{"compound": "CaTi2O4-type magnesium chromite", "method": "DFT-r2SCAN", "spin moment of Cr [μB]": 2.34, "experiment": "MgCr2O4 (I41/amd): ordered moment = 2.08 μB (for Cr, neutron diffraction)"}
{"compound": "Cr5B3", "space_group": "No. 140", "method": "DFT-PBE", "spin moment of Cr [μB]": 0.00}